melilite-type Ba2ZnGe2OS6: theory against experiment

Density
- calculated, r²SCAN+rVV10: 3.89 g/cm³
- calculated, DFT-r2SCAN: 3.82 g/cm³
- measured: 3.74 g/cm³ (tetragonal, directly measured density)

Volume
- calculated, DFT-r2SCAN: 25.1 Å³/atom
- calculated, r²SCAN+rVV10: 24.66 Å³/atom
- measured: 24.96 Å³/atom (diffraction)